Calculated properties

Calculations on a sheet of Pb2SSe (-2% uniaxial strain in its plane, at right angles to a shortest lattice vector) with DFT-PBEsol (remark: doubtful) yield an ionisation energy of 4.16 eV.
Calculations on In2GaAlN4 in P3m1 (+0.5% biaxial strain in the (11-20) plane) with HSE06@PBE yield a computed direct gap Eg,dir of 1.468 eV.
Calculations on L11 PtCu in R-3m (+2% biaxial strain in the (0001) plane) with DFT (LDA) yield a cell volume per atom of 13.3 A^3/atom.
As measured, BAs (F-43m) has a density of 5.22 g/cm³. With DFT (r2SCAN), we obtain for wurtzite boron arsenide in P6_3mc, #186 a D_calc of 5.197 g/cm³, an average distance from each atom to its closest neighbor of 2.067 Å, a lattice parameter a of 3.367 Å, a unit cell dimension c of 5.579 Å and a mean bond length between the As site and its 4 nearest neighbours of 2.072 Å.
With BLYP, we obtain for NbRuO4 in Cmmm, #65 (external pressure of 10 GPa) a magnetic moment of 0.00 Bohr magnetons per atom.
Calculations on GeSiCSn in Pmm2 with optB88-vdW yield a formation energy from the elements of 0.45 eV atom⁻¹.
With SCAN, we obtain for In5GaAs6 in P-4m2 (at 0.5 GPa) a cell volume per atom of 27.1 A^3/atom.
With DFT-PBEsol, we obtain for SnSr2S4 in Ama2, #40 (biaxially strained by +2.4% in the (010) plane) a computed direct gap Eg,dir of 2.311 eV.
With DFT-PBEsol, we obtain for a nanosheet of SnVS4 a density of states N(E) averaged over approximately EF ± 0.2 eV of 0.425 states/eV per atom, a spin polarization P close to the Fermi level of 50.20 % and a largest on-site spin moment of 0.623 μB.
As measured, Mo2Se3Te (alloy, P63/mmc) has an optical gap of 1.42 eV (1 layer, photoluminescence peak). Calculations on Mo2Se3Te in P3m1, #156 with r²SCAN+rVV10 yield a computed direct gap Eg,dir of 1.098 eV.
With DFT (LDA), we obtain for ZnReN2 in P63/mmc a density of states N(E) averaged over approximately EF ± 0.2 eV of 0.260 states/eV per atom.
With WC, we obtain for a nanosheet of NbZrHfSe6 (both in-plane lattice constants changed by +1.5%) (remark: doubtful) a density of states N(E) averaged over approximately EF ± 0.2 eV of 0.555 states/eV per atom.
Calculations on VNb4S8 in P6_3/mmc, #194 with MACE-MPA-0 (machine-learned potential) yield a cell volume per atom of 18.1 A^3/atom.
With DFT-PBEsol, we obtain for cubic perovskite cesium cadmium fluoride (uniaxial ε_[110] = +2%, ε⊥ = 0) a strain energy per atom of 1.527 meV/atom and a uniaxial stress (+ tensile, − compressive) of 1.818 GPa.
Calculations on MnCdTe2 in Cm, #8 (sheared by +2.25% between the [100] and [010] axes) with vdW-DF2 yield a magnetic moment of 0.00 Bohr magnetons per atom.
With PBE+D3(BJ), we obtain for CuScO2 (copper scandium oxide) in P4/mmm, #123 a density of states N(E) averaged over approximately EF ± 0.2 eV of 0.303 states/eV per atom and an avg. Fermi velocity vF of 5.169 10⁵ m/s.